AgCo2Cl6 (P21/m) | r2SCAN+U | calculated minimum direct energy gap 0.63 eV
SrZrSe3 (Pnma), compare: elements | DFT (PBEsol) | volume calculated with the PBEsol functional 24.91 Å³ per atom | energy of formation ΔEf (GGA-PBEsol) -1.633 eV atom⁻¹
monoclinic double perovskite Sr2LuTaO6 | r2SCAN, of the electrons alone, at long wavelengths | refractive index 2.029 | Δn 0.009
Mn3Ni8BeAl4 (P4/mmm) | r2SCAN meta-GGA | heat of formation -0.48 eV atom⁻¹
NaAl2F7 (Imma) | r2SCAN meta-GGA | shear modulus 47.7 GPa | modulus of elasticity 112 GPa
CoTeO4 (I41md) | HSE06 hybrid DFT | calculated bandgap 0.41 eV; vs experimental value: CoTeO4 (dirutile-type monoclinic, P21/c): band gap 2.42 eV (optical absorption spectroscopy)
C40 NbSi2 | DFT (PBE) | shear modulus 141 GPa | modulus of elasticity 333 GPa; vs experimental value: shear modulus 153.2 GPa (single crystal, resonant ultrasound spectroscopy), Young's modulus 362 GPa
MoTeSe (P3m1) | r2SCAN+rVV10 | mean atomic volume 23.1 Å³ per atom